Crystal	Space group	System	expt.	Theory	Remark	Result
Ru2MnSn	Fm-3m	-	ordered moment 3.4 μB (for Mn, 15 K, neutron powder diffraction)	DFT (r2SCAN)	-	largest atomic moment 3.63 μB; magnetisation 0.00 T; size of the spin polarisation at Fermi level 0.00 %; lead of parallel spins over the best other order -108 meV per magnetic atom
(110) NiLaAsO surface	P4/nmm	-	-	DFT (r2SCAN)	on (110), nearest to Ni	barrier to splitting gaseous H2 in r2SCAN 0.23 eV; barrier to splitting adsorbed H2 in r2SCAN 0.34 eV; transition-state energy for splitting H2 in r2SCAN 0.23 eV; energy of H2's fragments side by side in r2SCAN -0.07 eV
AlBiBa$_{2}$SeS$_{4}$	Pnma	magnesium incorporated on the aluminum sublattice	-	r2SCAN+rVV10, against HSE06's band edges	-	defect's donor level, below the conduction-band bottom 2.38 eV; Mg's acceptor level above the valence-band top 0.72 eV; defect's deepest level, from the nearer band edge 0.72 eV
TcSb$_{2}$	Pnnm	-	-	DFT (r2SCAN)	-	formation energy -0.1 eV per atom
Be$_{4}$Sb$_{2}$Te$_{3}$	I4$_{1}$/amd	-	-	r2SCAN+rVV10	-	shear modulus 41 GPa; Young's modulus 99 GPa
scheelite ZrGeO$_{4}$	-	-	-	an optimally tuned hybrid (PBE-based)	-	tuned share of exact exchange at short range 26.4 %; spread of the Wannier function that it's tuned on 1.02 Å²
CrNa$_{3}$Ge$_{12}$Te$_{16}$	R3m	-	-	DFT (r2SCAN)	-	density 5.52 g/cm³; energy above competing phases 61 meV/atom; cohesive energy 3.01 eV/atom; states at Fermi level 0.20 per eV per atom
V$_{16}$SnS$_{24}$	P$\bar{3}$1m	-	-	DFT (r2SCAN)	the magnetic order is undecided	magnetic moment 0.1 μB per atom
HgAl2SiSe4S2	P-4	-	-	r2SCAN+rVV10	-	density 4.54 g/cm³; energy above competing phases 84 meV/atom; cohesive energy 3.71 eV/atom
FeWGe	F$\bar{4}$3m	-	-	DFT (r2SCAN)	-	bulk modulus 235 GPa
rock-salt SrO	-	-	shear modulus 59 GPa (cubic, polycrystal, 293 K), Young's modulus 142.3 GPa (300 K, Hill average of single-crystal elastic constants)	DFT (PBEsol)	-	shear modulus 60 GPa; Young's modulus 148 GPa
Sc3AlC3	Pnma	-	-	DFT (r2SCAN)	-	volume 13 Å³ per atom
CaSc2Hf2N5	C2/m	(101) surface	-	DFT (r2SCAN)	-	surface energy 1.3 J/m²
GaInPtYb	Pnma	-	-	DFT (r2SCAN)	-	calculated band gap 0.0 eV
Sc$_{2}$Ba$_{2}$O$_{5}$	Pc	-	-	DFT (r2SCAN)	-	bulk modulus 104 GPa
Zn$_{15}$GeTe$_{16}$	I$\bar{4}$3m	-	-	hybrid DFT (HSE06)	-	calculated band gap 1.6 eV
Mg2GeO4	P4122	-	Mg2GeO4 (spinel, Fd-3m): optical gap 5.1 eV (film, spectroscopic ellipsometry)	hybrid DFT (HSE06)	-	calculated least direct gap 5.69 eV; calculated band gap with spin-orbit coupling 5.66 eV
Pt2B	R3m	(10-11) surface	-	DFT (r2SCAN)	-	surface energy 1.2 J/m²
L12 Al$_{3}$U	-	nonmagnetic calculation	Al3U (Pm-3m): volume 19.23 Å³/atom (diffraction)	DFT (r2SCAN)	-	volume 19 Å³ per atom
Cs₄ZnSe₃	P2₁/m, no. 11	-	-	r2SCAN+rVV10	-	formation energy -1.3 eV per atom
TiGeTe	P4/nmm	-	-	DFT (r2SCAN)	-	bulk modulus 40 GPa
Mg2Fe3Ni9P7	P-6	(12-31) surface	-	RPBE	-	adsorption energy of C by RPBE 2.14 eV; adsorption energy of O by RPBE -0.27 eV; adsorption energy of C less that of O by RPBE 2.40 eV
(21$\bar{1}$) Pt$_{6}$Cu$_{5}$LiO$_{12}$ surface	P2/m	-	-	DFT (r2SCAN)	-	adsorption energy of H2O by r2SCAN -1.36 eV; adsorption energy of NH3 by r2SCAN -2.08 eV; adsorption energy of H2O less that of NH3 by r2SCAN 0.72 eV
(0001) Nb$_{12}$KC$_{8}$Se$_{8}$ surface	P3m1	-	-	the study of adsorption in HSE06+D4 (starting from r2SCAN's structures)	on one of two sides that nearly tie	adsorption energy of O by HSE06+D4 2.46 eV